DFT results

PBEsol+DMFT predicts that HfCrSi2C4 [P3m1] has a largest lasting moment of a d shell in the paramagnet of 1.410 μB and a largest instantaneous moment of a d shell of 2.252 μB.

PET-OMat-S (machine-learned potential) gives Ti6HfNb2In3 [Cmmm] ((001) in-plane biaxial strain of -2.4%) (remark: without LO-TO splitting) a highest zone-center phonon frequency of 250 cm⁻¹.

PET-MAD-S 1.6 (machine-learned potential) predicts that Al3P2As [I-4m2] (external pressure of 1 GPa) has a mean lattice thermal conductivity at 300 K of 58.30 W/(m K), a lattice thermal conductivity across the c axis at 300 K of 65.84 W/(m K) and a mean lattice thermal conductivity at 300 K with a single isotope of each element of 58.30 W/(m K).

DFT-PBEsol gives CrFeCoSn [F-43m] a volume of 13 Å³ per atom.

GFN1-xTB (tight binding) predicts that In5As4Sb [R3m] (+1.5% uniaxial strain along [11-20]) has a volume of 29 Å³ per atom.

DFT-r2SCAN predicts that RuIrO4 [Cmmm] has a volume of 11 Å³ per atom.

Experimentally, PtSi (Pnma) has a volume of 14.95 Å³/atom (diffraction). HISS gives MnP-type PtSi a volume of 15 Å³ per atom.

PET-OMAD-S (machine-learned potential) predicts that Mg2Zn4Se3Te3 [P3m1] has an elastic constant C44 of 14.41 GPa, a Poisson's ratio (Hill average) of 0.333, a longitudinal speed of sound in a polycrystal of 3.885 km/s, a transverse speed of sound in a polycrystal of 1.946 km/s and an elastic Debye temperature of 217.8 K.